Computed values

r2SCAN run on Heusler TiCo2Al (space group Fm-3m) finished: density of states within about 0.2 eV of the Fermi energy = 0.294 states/eV per atom, average band velocity magnitude at EF = 4.328 10⁵ m/s, spin polarization P close to the Fermi level = 98.97 %, largest local spin magnetic moment μ_spin = 0.818 μ_B; vs experiment: ordered moment 0.35 μB (for Co)
r2SCAN run on V2In (space group I4/mmm) finished: density of states within about 0.2 eV of the Fermi energy = 0.638 states/eV per atom, average band velocity magnitude at EF = 3.804 10⁵ m/s, orientationally averaged unscreened plasma frequency = 4.199 eV, intraband plasma frequency ωp (E ∥ ab) = 4.907 eV, directionally averaged resistivity–mean free path product = 12.14 10⁻¹⁶ Ω m², basal-plane ρλ = 8.852 10⁻¹⁶ Ω m²
r2SCAN run on CsCl-type RuV, +3% [111] uniaxial strain finished: average volume per atom = 13.5 Å^3/atom; vs experiment: unstrained RuV (Pm-3m): volume 13.37 Å³/atom (diffraction)
r2SCAN run on Al2Nb (space group P6/mmm, #191) finished: density of states within about 0.4 eV of the Fermi energy = 0.624 states/eV per atom
PBE0+SOC run on CaCs2H2F2 (space group I4/mmm, #139), under an applied pressure of 4 GPa finished: average volume per atom = 20.2 Å^3/atom
MS0 run on Mg2Sc6BO (space group Fm-3m) finished: average volume per atom = 20.0 Å^3/atom
PET-OMAD-S (machine-learned potential) run on In2ScYN4 (space group P4/mmm, #123) finished: lowest zone-center optical phonon frequency (negative if imaginary) = -84.05 1/cm
HISS run on SnRhZrNa (space group F-43m, #216) finished: average volume per atom = 17.7 Å^3/atom
PBEsol run on A15 RhNb3, +1.5% isotropic strain within the (001) plane finished: density of states within about 0.2 eV of the Fermi energy = 0.793 states/eV per atom, E(ε) − E(0) = 10.10 meV/atom, average in-plane normal stress (+ tensile, − compressive) = 6.324 GPa
r2SCAN run on NiPdV (space group P-6m2, #187) finished: density of states within about 0.2 eV of the Fermi energy = 0.720 states/eV per atom, average band velocity magnitude at EF = 4.224 10⁵ m/s
HSE06 run on Ni2PdIrSi2 (space group P4mm, #99) finished: heat of formation = -0.70 eV/atom
HSE06 run on B20 CoSi (space group P213), -1.5% uniaxial strain along [111] finished: average volume per atom = 10.3 Å^3/atom
r2SCAN run on Y2Ni2Ga (space group Immm), +1.5% biaxial strain in the (001) plane, other dimensions held (remark: without LO-TO splitting) finished: ω_max(Γ) = 184 1/cm
r2SCAN run on ZnNa2Cl4 (space group Cmmm, #65) finished: lowest zone-center optical phonon frequency (negative if imaginary) = 73.79 1/cm, mean high-frequency relative permittivity = 2.598, n_avg (long-wavelength limit, mean over directions) = 1.612
PBEsol run on Al2InP2As (space group I-4m2, #119), in the unit cell of GaAl2P2As finished: lowest zone-center optical phonon frequency (negative if imaginary) = 68.31 1/cm
HSE06 run on antiperovskite Mn4N, under an applied pressure of 3 GPa finished: density of states within about 0.2 eV of the Fermi energy = 0.526 states/eV per atom, spin polarization P close to the Fermi level = -80.49 %, largest local spin magnetic moment μ_spin = 4.188 μ_B; vs experiment: Mn4N (Pm-3m) at ambient pressure: ordered moment 0.9 μB (for Mn, face-centre site)